Calculated properties

HfTi3Si4 (space group Pmmm), -1% uniaxial strain along [010]
functional: DFT (PBEsol)
DOS within ~0.2 eV of E_F: 0.533 states/eV per atom
strain energy: 0.464 meV per atom
longitudinal stress in uniaxial tension (+) or compression (−): -0.889 GPa

rhombohedral Sc2Y2AlN5 (space group No. 160)
functional: rev-vdW-DF2
remark: doubtful: it includes the strain energy of another functional's geometry
E_form: -1.83 eV atom⁻¹

monoclinic W3ReS2Se6 (space group No. 6)
functional: r2SCAN+rVV10
DOS within ~0.4 eV of E_F: 0.198 states/eV per atom

trigonal TaNbC2 (space group No. 156)
functional: MACE-MPA-0 (machine-learned potential)
E_form: -0.45 eV atom⁻¹

rhombohedral Hf2Zr2C3N (space group No. 166)
functional: PET-MAD-S 1.6 (machine-learned potential)
bulk modulus K: 220 GPa

MgHgS2 (space group R3m), -3% biaxial strain in the (0001) plane
functional: DFT-LDA
strain energy: 13.85 meV per atom
average in-plane stress (tensile positive): -3.066 GPa

trigonal SnSi7C4Ge4 (space group No. 156)
functional: GFN1-xTB (tight binding)
volume per atom: 17.0 Å³ per atom

BaSrTi2O6 (space group Fm-3m)
functional: DFT (PBEsol)
m_e*: 0.55 m0

orthorhombic GeSi2O6 (space group No. 21), +2% axial strain in the [010] direction
functional: DFT (PBE)
calculated lowest direct band-gap energy E_dir: 4.484 eV

grattarolaite (Fe3PO7), (0001) biaxial strain, ε = -1.2%
functional: LDA+U
remark: not the ground state; doubtful
m_e*: 2.46 m0

kagome LuMn6Sn6 (space group No. 191)
functional: RPBE
DOS within ~0.4 eV of E_F: 0.581 states/eV per atom
spin polarization near the Fermi level: -17.80 %
maximum site-projected spin moment: 2.378 Bohr magnetons
experimental value: ordered moment = 2.15 μB (for Mn, 2 K, neutron diffraction)

tetragonal HfZrO4 (space group No. 115), (001) biaxial strain, ε = -0.8%
functional: r2SCAN meta-GGA
strain energy: 2.852 meV per atom
average in-plane stress (tensile positive): -4.926 GPa

rhombohedral HfTiVCo9 (space group No. 160)
functional: DFT (PBE)
volume per atom: 11.9 Å³ per atom

CuBr (space group P63mc)
functional: MS2
calculated bandgap: 0.69 eV
experimental value: CuBr (phase not stated): band gap = 3.07 eV (low temperature, exciton energy plus binding energy, exciton spectroscopy)

delta-NbN
functional: PW91
E_form: -1.02 eV atom⁻¹
experimental value: NbN (phase not stated): formation enthalpy = -1.232 eV/atom (298 K)

tetragonal In4P2AsSb (space group No. 115), (001) biaxial strain, ε = +1.5%
functional: GFN1-xTB (tight binding)
strain energy: 2.176 meV per atom
average in-plane stress (tensile positive): 0.800 GPa

tetragonal LaBiSc2O6 (space group No. 121)
functional: DFT (PBE)
calculated lowest direct band-gap energy E_dir: 2.324 eV

hexagonal Ag2V3S6Te (space group No. 189), -1.2% axial strain in the [1-100] direction
functional: vdW-DF
DOS within ~0.4 eV of E_F: 0.455 states/eV per atom

monoclinic Ni8Ge3Si5 (space group No. 6), -2.25% (001) biaxial strain, out-of-plane dimension fixed
functional: DFT-LDA
DOS within ~0.4 eV of E_F: 0.278 states/eV per atom

ZrTiS2Se2 (space group Pm), -1.2% biaxial strain in the (100) plane
functional: PBE+D3(BJ)
largest Se–ligand distance in the first coordination shell: 2.665 Å
out-of-plane strain ε_⊥ for the (100) orientation: 0.605 %

Ruddlesden-Popper Sr2TiO4 (space group No. 139)
functional: DFT (PBE)
lattice parameter a: 3.924 Å
lattice constant c: 12.68 Å
theoretical density: 4.883 g/cm³
mean distance to the closest neighbouring atom: 2.126 Å
shortest Ti nearest-neighbour distance: 1.962 Å
largest Ti–ligand distance in the first coordination shell: 2.004 Å
experimental value: a = 3.88, c = 12.6 Å (K2NiF4 type, X-ray diffraction), density = 4.7 g/cm³

w-BN (space group No. 186), -1% axial strain in the [1-100] direction
functional: GW (G0W0@PBE)
calculated bandgap: 6.60 eV
experimental value: unstrained BN (h-BN, P63/mmc): band gap = 5.97 eV (approximate)

AgCr2Ga3O8 (space group Pmna)
functional: PBE+U
volume per atom: 11.3 Å³ per atom

rhombohedral CoNiSi4 (space group No. 166), (0001) biaxial strain, ε = -0.8%
functional: PET-MAD-S 1.6 (machine-learned potential)
volume per atom: 12.5 Å³ per atom